DFT results

* triclinic BaCdAs2O7 (P-1, no. 2): DFT-PBEsol E_f -1.73 eV atom⁻¹
* trigonal Ga3PAsSb (P3m1, no. 156): DFT-r2SCAN (remark: doubtful: it includes the strain energy of another functional's geometry) E_f -0.34 eV atom⁻¹
* monoclinic TiZrO4 (P21/c, no. 14): MACE-MPA-0 (machine-learned potential) E_f -3.30 eV atom⁻¹; vs measured: TiZrO4 (Pbcn): formation enthalpy = -2024.1 kJ/mol (298 K)
* hexagonal TaV2Nb3N6 (P-62m, no. 189): PET-OMAD-S (machine-learned potential) E_f -1.33 eV atom⁻¹
* trigonal TaTi5C4Si2 (P3m1, no. 156): r²SCAN+rVV10 (remark: doubtful: it includes the strain energy of another functional's geometry) E_f -0.92 eV atom⁻¹
* layered LiCoO2 (R-3m): DFT-PBEsol (remark: doubtful: it includes the strain energy of another functional's geometry) E_f -1.52 eV atom⁻¹; vs measured: formation enthalpy = -679.6 kJ/mol (powder, 300 K)
* Cd2Hg3ZnTe6 (Cm): DFT-r2SCAN (remark: doubtful: it includes the strain energy of another functional's geometry) E_f -0.35 eV atom⁻¹
* LiGeTaO5 (C2/c): DFT-r2SCAN (remark: doubtful: it includes the strain energy of another functional's geometry) E_f -2.53 eV atom⁻¹
* trigonal Hf4SeS3Te4 (P3m1, no. 156): PBE+D3(BJ) E_f -1.20 eV atom⁻¹
* monoclinic Li2Ga2SeS3 (Cm, no. 8): DFT-r2SCAN (remark: doubtful: it includes the strain energy of another functional's geometry) E_f -1.01 eV atom⁻¹
* titania-II (Pbcn, no. 60): DFT-PBEsol (remark: doubtful: it includes the strain energy of another functional's geometry) E_f -3.14 eV atom⁻¹; vs measured: TiO2 (phase not stated): formation enthalpy = -940 kJ/mol (298 K)
* orthorhombic KScSn2O6 (Pmm2, no. 25): PW91 E_f -2.01 eV atom⁻¹
* tetragonal TiMoN (I41md, no. 109): DFT-r2SCAN (remark: doubtful: it includes the strain energy of another functional's geometry) E_f -0.92 eV atom⁻¹
* trigonal WSSe (P-3m1, no. 164), 2D sheet, 1-layer: DFT-r2SCAN (remark: doubtful: it includes the strain energy of another functional's geometry) E_f -0.73 eV atom⁻¹
* monoclinic W2MoSi6 (C2/m, no. 12): MACE-MPA-0 (machine-learned potential) E_f -0.41 eV atom⁻¹
* orthorhombic GeSi3O8 (Pmmm, no. 47): DFT (LDA) E_f -2.77 eV atom⁻¹
* NiIr3 (Pm-3m): SevenNet-l3i5 (machine-learned potential) E_f 0.02 eV atom⁻¹
* trigonal Zn3S2Se (P3m1, no. 156): PET-OMat-S (machine-learned potential) E_f -0.77 eV atom⁻¹
* orthorhombic Zn2TeSe (Pmc21, no. 26): DFT-PBEsol E_f -0.51 eV atom⁻¹
* In2Al3As5 (Imm2): DFT-PBEsol E_f -0.33 eV atom⁻¹
* monoclinic Y2Hf2O7 (yttrium hafnate) (C2/m, no. 12): DFT-PBEsol E_f -3.60 eV atom⁻¹
* Au2Hg6SO3 (Pmm2): PBE+D3(BJ) E_f -0.02 eV atom⁻¹
* monoclinic hafnium dioxide (P21/c, no. 14): AM05 (remark: doubtful: it includes the strain energy of another functional's geometry) E_f -3.58 eV atom⁻¹; vs measured: formation enthalpy = -1144.7 kJ/mol (monoclinic, 298 K)
* tetragonal Ca2HfRuO6 (I4/m, no. 87): DFT-PBEsol E_f -2.64 eV atom⁻¹
* orthorhombic Ti2HfCN2 (Immm, no. 71): DFT-r2SCAN E_f -1.70 eV atom⁻¹
* orthorhombic SnPtS4 (Imma, no. 74): DFT (LDA) (remark: doubtful: it includes the strain energy of another functional's geometry) E_f -0.53 eV atom⁻¹
* InGaS2 (R3m): r²SCAN+D3(BJ) E_f -0.75 eV atom⁻¹
* Co4HfZrSiGe3 (Amm2): WC E_f -0.55 eV atom⁻¹
* tetragonal MnGaSn (P4/nmm, no. 129): MACE-MPA-0 (machine-learned potential) E_f -0.07 eV atom⁻¹
* tetragonal CoGa2 (P4/mmm, no. 123): DFT-PBE E_f -0.22 eV atom⁻¹
* SrCaHfRuO6 (I-4): PBE+rVV10L E_f -2.66 eV atom⁻¹
* Janus PtSSe (P3m1), sheet, 1 layer: DFT (LDA) (remark: doubtful: it includes the strain energy of another functional's geometry) E_f -0.37 eV atom⁻¹